Compound, Symmetry, Case, Method, Remark, Result, measured
cubic Li4HI3, #221, -, GGA-PBEsol, -, hole eff. mass (directional harmonic avg.) 1.213 m₀; arithmetic mean of the Voigt and Reuss shear moduli 15.81 GPa; E_Hill 38.51 GPa; highest phonon frequency at q = 0 for the cell used in the calculation 338.2 1/cm; Voigt-Reuss-Hill Poisson ratio ν_VRH 0.218; longitudinal wave speed cL in a polycrystal 3.458 km s⁻¹, -
rhombohedral RbBiS2, #166, -, PET-OMAD-S (machine-learned potential), -, C44 26.10 GPa; Voigt-Reuss-Hill Poisson ratio ν_VRH 0.254; longitudinal wave speed cL in a polycrystal 3.642 km s⁻¹; transverse elastic wave velocity in the polycrystal 2.092 km s⁻¹; Debye temperature from elastic constants 227.8 K, -
zinc-blende GaSb, F-43m, at 4 GPa, r2SCAN+D4, -, volume 26.7 Å³/atom, -
zinc-blende ZnS, F-43m, -1.5% uniaxial strain along [001], LDA, -, hole eff. mass (directional harmonic avg.) 0.390 m₀; E_strained − E_unstrained 0.876 meV per atom; applied uniaxial stress (σ > 0 for tension) -0.914 GPa, "unstrained ZnS (zincblende, F-43m): hole mass 0.59 m_e (300 K)"
T2-MgAl2C2, -, under an applied pressure of 8 GPa, PET-OMat-S (machine-learned potential), -, volume 10.9 Å³/atom, "MgAl2C2 (P-3m1) at ambient pressure: volume 11.49 Å³/atom (298 K, diffraction)"
α-Ti, P63/mmc, -, r²SCAN, -, electronic density of states near the Fermi level (within about 0.2 eV) 0.902 states/eV per atom; mean magnitude of the group velocity on the Fermi surface 3.021 10⁵ m/s; Drude plasma energy ħω_p averaged over directions 3.907 eV; Drude plasma frequency for light polarized in the basal plane 3.844 eV; c-axis Drude plasma frequency 4.031 eV; direction-averaged ρλ 12.07 10⁻¹⁶ Ω m², plasma energy 2.52 eV (Drude fit by eye to infrared optical constants)
orthorhombic BaSi, #63, -, GGA-PBEsol, doubtful, λe-ph 0.218; electron MFP at 300 K 8.055 nm, -
Cu3Sb, Fm-3m, -, GGA-PBEsol, -, volume 14.4 Å³/atom, -
wurtzite BN, -, -, LDA, -, volume 5.8 Å³/atom, BN (F-43m): volume 5.91 Å³/atom (diffraction)
tetragonal Ti2RuAl, #123, -, r²SCAN, -, C13 141.0 GPa; C33 192.6 GPa; C44 83.89 GPa; Voigt-Reuss-Hill Poisson ratio ν_VRH 0.334; longitudinal wave speed cL in a polycrystal 6.304 km s⁻¹; transverse elastic wave velocity in the polycrystal 3.144 km s⁻¹, -
cubic BAs, F-43m, +1.5% biaxial strain in the (001) plane, r²SCAN, -, computed band-gap energy 1.06 eV, "unstrained BAs (zincblende, F-43m): band gap 1.83 eV (single crystal, UV-Vis transmission)"
delta′-NbN, #194, -2% (0001) biaxial strain, r²SCAN, -, volume 10.3 Å³/atom, unstrained NbN (P63/mmc): volume 10.55 Å³/atom (diffraction)